DFT results

Crystal  Symmetry  Case  Theory  Remark  Result  experiment
SnGe2Te3  P4/mmm  -  DFT-PBEsol  -  mean atomic volume 27.7 Å³ per atom  -
La2Ti2O7  Cmc21  -0.75% biaxial strain in the (001) plane  rev-vdW-DF2  -  mean atomic volume 12.7 Å³ per atom  unstrained La2Ti2O7 (P21): volume = 12.65 Å³/atom (diffraction)
tetragonal BaCaTiO4  I4mm  under biaxial strain of +1.6% in the (100) plane, other dimensions fixed  DFT-PBEsol  -  strain energy Es 4.769 meV per atom; direction-averaged in-plane stress σip (positive for tension) 3.506 GPa  -
orthorhombic Ru3Co  Pmm2  -  WC  -  computed band gap Eg 0.00 eV  -
orthorhombic ZrMo3S8  Pmm2  -  DFT (LDA)  doubtful: the average over energy may be far from the value at the Fermi level itself, and can even change the other way  D(E) averaged from about 0.4 eV below to about 0.4 eV above EF 0.311 states/eV per atom  -
cubic MnFe2Si  Fm-3m  +1.2% axial strain in the [111] direction  DFT-PBEsol  -  mean atomic volume 10.6 Å³ per atom  unstrained MnFe2Si (Fm-3m): volume = 10.92 Å³/atom (diffraction)
Sr2ScReO6  Fm-3m  -  optB86b-vdW  -  D(E) averaged from about 0.2 eV below to about 0.2 eV above EF 0.430 states/eV per atom  -
2H-AlP  -  -  DFT-PBEsol  -  GH 44.06 GPa; E_Hill 113.1 GPa; elastic tensor component C11 152.0 GPa; elastic tensor component C12 61.26 GPa; elastic tensor component C13 45.96 GPa  -